Measurements on FeSi (B20, P213) find a band gap of 0.05 eV (at low temperature, approximate). iron monosilicide [No. 194] (NiAs-type input structure) was studied in TPSS, where its theoretical band gap equals 0.00 eV.
Within GFN1-xTB (tight binding), a free-standing 2D crystal of ordered W0.5Mo0.5S2 is found to have a theoretical band gap of 1.69 eV.
Within DFT (PBE), Ru4GeV [No. 174] is found to have a theoretical band gap of 0.00 eV.
Measurements on unstrained AlAs (F-43m) find a band gap of 2.16 eV (approximate). aluminum arsenide (lattice fixed to that of AlP) was studied in LDA (VWN), where its theoretical band gap equals 1.14 eV.
Within PBEsol0, sodium manganese trifluoride [No. 221] (remark: not the ground state) is found to have a theoretical band gap of 3.37 eV.
Hg2Th [No. 194] (-2.4% (10-10) biaxial strain) was studied in LAK, where its theoretical band gap equals 0.00 eV.
Ag4CuNiGe2 [Pmm2] was studied in PW91, where its theoretical band gap equals 0.00 eV.
TaMg2Sb3O12 [No. 35] was studied in r2SCAN meta-GGA, where its theoretical band gap equals 2.71 eV.
When BN (hexagonal, P63/mmc) is measured, the band gap is 6.4 eV (approximate). Within HSE06@PBE, w-boron nitride [No. 186] is found to have a theoretical band gap of 6.62 eV.
Experiment gives unstrained GaAs (cubic, F-43m) a band gap of 1.42 eV (direct). Within DFT (PBE), gallium arsenide (uniaxial [111] strain of -1%) (remark: doubtful: the gap is so narrow that the bands may be crossed or inverted) is found to have a theoretical band gap of 0.13 eV.
SrGeSb [R3] was studied in HSE06 hybrid DFT, where its theoretical band gap equals 0.00 eV.
TaW2Si6 [No. 69] was studied in DFT (PBE), where its theoretical band gap equals 0.00 eV.
Within r2SCAN meta-GGA, AuNaTe [No. 129] (remark: doubtful: so small a gap may close between the k-points) is found to have a theoretical band gap of 0.08 eV.
Experimentally, LaSe (NaCl type, Fm-3m) at ambient pressure has a band gap of 0 eV (a metal, no gap). Within rev-vdW-DF2, NaCl-type lanthanum monoselenide (pressurized to 1.5 GPa) is found to have a theoretical band gap of 0.00 eV.
NbTi3O8 [No. 115] was studied in DFT (PBE), where its theoretical band gap equals 0.00 eV.
Within GLLB-SC, ordered Sn0.2Si0.8C [No. 82] (pressurized to 12 GPa) is found to have a theoretical band gap of 2.87 eV.
A free-standing 2D crystal of Sc2ZnS4 (lattice fixed to that of ZnAl2S4) was studied in DFT (PBEsol), where its theoretical band gap equals 0.00 eV.
LiPSe2 [No. 9] (+2.4% (100) biaxial strain) was studied in GW (G₀W₀@PBE), where its theoretical band gap equals 1.88 eV.
Within HSE06@PBE, Na2GeO3 [Cmc21] (at 20 GPa) is found to have a theoretical band gap of 4.76 eV.
Experiment gives SbI3 (R-3) a band gap of 2.1 eV (single crystal, 295 K, optical absorption). antimony triiodide [No. 162] was studied in PBE+D3(BJ), where its theoretical band gap equals 1.74 eV.
B2Al3P4As [No. 160] was studied in B3LYP, where its theoretical band gap equals 1.82 eV.
BiAl2Se4 [No. 126] was studied in DFT-LDA, where its theoretical band gap equals 2.19 eV.
Within HSE06@PBE, Ga3InSe3S [No. 156] (+2% biaxial strain parallel to (0001), zero out-of-plane strain) is found to have a theoretical band gap of 1.01 eV.
Within HSE06@PBE, InGaPAs [P1] (P1 order with 58% unlike pairs) is found to have a theoretical band gap of 0.84 eV.
ordered Ga0.5Al0.5N [No. 156] (+3% (0001) biaxial strain) was studied in GW (G₀W₀@PBE), where its theoretical band gap equals 3.74 eV.
PdGe2 [No. 64] was studied in revTPSS, where its theoretical band gap equals 0.00 eV.
Within HSE06 hybrid DFT, SnTiPb2O6 [No. 123] is found to have a theoretical band gap of 3.08 eV.
As measured, ZnO (F-43m) has a band gap of 3.27 eV (zinc blende). zincblende zinc oxide was studied in PBE0, where its theoretical band gap equals 3.03 eV.
SnGeSi2O8 [No. 47] was studied in HSE06@PBE, where its theoretical band gap equals 4.26 eV.
Al2TlCAs [No. 99] (+3% biaxial strain parallel to (001), zero out-of-plane strain) was studied in DFT-LDA (remark: doubtful: the gap is so narrow that the bands may be crossed or inverted), where its theoretical band gap equals 0.03 eV.
Within HSE06@PBE, GeSiN2O [No. 8] (+3% (001) biaxial strain) is found to have a theoretical band gap of 4.97 eV.
RbCsGe2Br6 [No. 123] (lattice fixed to that of CsRbSn2Br6) was studied in DFT (PBE), where its theoretical band gap equals 1.03 eV.